compound	space group	system	theory	remark	result	experimental value
Sc₅Bi (1 0 0)	Cmmm	4.5 Å film	HSEsol+SOC	doubtful: it includes the strain energy of another functional's geometry	surface formation energy 1.11 J/m²	-
Y₃Pt₄Ge₄	C2/m	neutral germanium monovacancy (3-fold site), 33-atom cell	vdW-DF2	-	DOS within ~0.4 eV of EF 0.428 states/eV per atom	-
Bi₃InSe₆	Cm	hafnium on the bismuth site (site 1 of 3), 1 in 9	HSE06+D3(BJ)	-	computed maximum gap around the Fermi energy 0.974 eV; computed energy gap between occupied and unoccupied states 0.000 eV	Bi1.5In0.5Se3 (alloy, R-3m): band gap = 0.6 eV (film, optical)
HfSn₂S₄Se₂	C2/m	-	HSE06+D3(BJ)	doubtful	reciprocal of the direction-averaged inverse hole effective mass 0.507 m_e	-
MoP₂ (molybdenum diphosphide)	Cmc2₁	lithium on the molybdenum site, 1 in 12	r2SCAN+rVV10	-	substitution energy E_sub 2.34 eV	-
Cs₂LiSb (0 1 0)	Cmcm	21.8 Å film	SG4	-	ionisation energy 2.31 eV	-
CuInSiSe₄	I4̄	neutral silicon monovacancy, 35-atom cell	HISS+SOC	-	computed maximum gap around the Fermi energy 2.216 eV; computed energy gap between occupied and unoccupied states 2.216 eV	-
Sc₄SnN₂S	P6̄m2	-	r²SCAN	-	DOS within ~0.4 eV of EF 0.340 states/eV per atom	-
PbGeP₂O₈	C2/c	-	HSE06	-	computed maximum gap around the Fermi energy 5.891 eV; computed energy gap between occupied and unoccupied states 5.891 eV	-
In₃P₂As	P6₃mc	-	HSE06	-	average volume per atom 26.6 Å³/atom	-
Sc₂InS	R3m	-	PBEsol	-	elastic tensor component C13 56.48 GPa; elastic tensor component C33 148.6 GPa; elastic tensor component C44 53.98 GPa; ν_VRH 0.256; polycrystalline longitudinal elastic wave velocity vl 5.449 km/s; transverse elastic wave velocity in the polycrystal 3.122 km/s	-
RaHfO₃	Pm3̄m	neutral interstitial oxygen, 35-atom cell	r²SCAN	-	maximum host-atom displacement 0.347 angstrom	-